Calculated properties

monoclinic W-Mo compound WMo6 (001) (C2/m, monoclinic), 15.7 Å film; GGA-PBE; surface energy γ: 3.09 J m-2
HfZr3O8 (P-4m2); PBEsol0; calculated largest Eg near the Fermi energy: 6.452 eV; calculated energy separation between the highest filled and lowest empty states: 6.452 eV
WSeTe (P-3m1), sheet, 3 layers; PBE+D3(BJ) (remark: doubtful); E_vac − E_VBM: 4.05 eV
orthorhombic CoGeMgO4 (Imma, orthorhombic), neutral V(O) center (next to 1 Co, 1 Ge and 2 Mg), 28-atom cell, from the pure elements; r²SCAN (remark: doubtful: it includes the strain energy of another functional's geometry); energy of formation: 5.19 eV
rhombohedral AuFeCr2Te6 (gold iron chromium telluride) (R3, rhombohedral), neutral V(Cr) center (7-fold site), 30-atom cell, from the pure elements; vdW-DF-cx (remark: doubtful: it includes the strain energy of another functional's geometry); energy of formation: 0.55 eV
trigonal C2HfSi (11-20) (P3m1, trigonal), 8.2 Å film; GGA-PBEsol; surface energy γ: 1.61 J m-2
monoclinic AlNbO4 (100) (C2/m, monoclinic), 11.7 Å film; revPBE; electron affinity: 4.23 eV
monoclinic AlTaO4 (aluminum tantalum oxide) (C2/m, monoclinic), (100) facet, 11.6 Å film; GGA-PBEsol; average nearest-neighbor distance: 1.869 Å; film thickness measured between the outermost atomic centers: 10.23 Å; shortest interatomic distance: 1.803 Å
delta-NbNi3; LDA; atomic volume: 11.6 Å^3/atom; vs measured: volume = 12.44 Å³/atom (diffraction)
trigonal Al2AsSb (11-20) (P3m1, trigonal), 4.2 Å film; HSE06@PBE; electron affinity: 3.49 eV
NbWS2Se2 (P-6m2), Sb substituting for S, 12.5% Sb; GGA-PBE; near-Fermi-level density of states (DOS, window half-width ≈ 0.4 eV): 0.404 states/eV per atom
orthorhombic ZnGeN2 (Pna21), (010) surface, 9.6 Å film; GGA-PBEsol; E_vac − E_VBM: 6.04 eV